Calculated properties

compound, symmetry, case, experimental value, method, remark, result
PbSm2ZrO7, "Imma, #74", (301) surface plane, -, r²SCAN, may be polar, γ_surf 1.23 J/m²
Sr2Ir3O8, "P4_132, #213", -, -, r2SCAN+rVV10, -, ρ 7.88 g cm⁻³; formation energy with respect to competing phases 270 meV per atom; atomization energy per atom 5.23 eV/atom; N(EF) 0.41 per eV per atom
YBiO4, P4212, -, -, HSE06+D3, -, theoretical electronic band gap 2.61 eV
MoIr2, "P2_1/m, #11", -, -, r²SCAN, -, formation energy -0.37 eV/atom
Sr3Zr5N8, C2/m, -, -, "a learned potential, on a structure that the potential relaxed and DFT didn't", -, "MLIP-relaxed volume (no DFT relaxation) 13.69 A^3/atom; E_f (MLIP energy and geometry, not DFT-relaxed) -1.557 eV/atom; ML-potential decomposition energy (negative if stable, structure relaxed by the potential and not by DFT) 42 meV per atom"
TaNbW2, Fm-3m, (331) surface, -, r²SCAN, -, E_vac − EF 4.36 eV
Ni26IrPt4AuGe30BSb, Pm, -, -, r²SCAN, -, formation energy -0.25 eV/atom
ordered ZrGe0.5Si0.5Te, "P-4m2, #115", -, -, r²SCAN, -, shear modulus 35 GPa; tensile modulus 81 GPa
ZnZrN2, "P2/m, #10", -, -, HSE06, -, V/N 12.3 A^3/atom
Ba2HgSe2, "P4/nmm, #129", start: r²SCAN, -, GW (G₀W₀@r2SCAN), -, theoretical electronic band gap 1.38 eV
Rh, Amm2, -, Rh (Fm-3m): density = 12.44 g/cm³ (at STP), PBEsol, -, ρ 12.32 g cm⁻³; formation energy with respect to competing phases 79 meV per atom; N(EF) 1.29 per eV per atom
Sc27GeN24, "P4/mmm, #123", -, -, r²SCAN, -, maximum on-site magnetic moment 0.03 Bohr magnetons; magnetisation μ0M 0.01 T; abs(P(EF)) 37 %
Pb18PdZr5Ti12O54, "Pm, #6", -, -, r²SCAN, -, V/N 13.4 A^3/atom
HeY8N8, F-43m, no spin, -, r²SCAN, -, ρ 5.74 g cm⁻³; atomization energy per atom 5.90 eV/atom
Pa3Si, "P6_3/mmc, #194", -, -, r²SCAN, -, formation energy -0.20 eV/atom
LaMn3Fe4O12, Im-3, -, -, "r2SCAN+U, with faces that a learned potential relaxed and DFT didn't", -, formation energy of a 5 nm nanoparticle from MLIP-relaxed slabs (no DFT relaxation) -1.980 eV/atom
Ti2VO5, "Cmcm, #63", (100) surface plane, -, r²SCAN, -, γ_surf 0.99 J/m²
RaCl2, "Pnma, #62", -, -, r2SCAN+rVV10, -, shear modulus 13 GPa; tensile modulus 35 GPa
Mg3Si2B14, "Pm, #6", -, -, HSE06, -, theoretical electronic band gap 0.44 eV
WSi, "Pnma, #62", -, -, r²SCAN, -, V/N 15.0 A^3/atom
Mg4TcN5, "I-4, #82", -, -, HSE06, -, theoretical electronic band gap 2.62 eV
NbO(PO4), "P2_12_12_1, #19", -, NbO(PO4) (P4/n): volume = 11.97 Å³/atom (diffraction), r²SCAN, -, V/N 14.3 A^3/atom
CsLa2Ir2Si8, "Cmmm, #65", -, -, r²SCAN, -, formation energy -0.57 eV/atom
AcAl3, Cmcm, (110) surface, -, r²SCAN, -, E_vac − EF 2.81 eV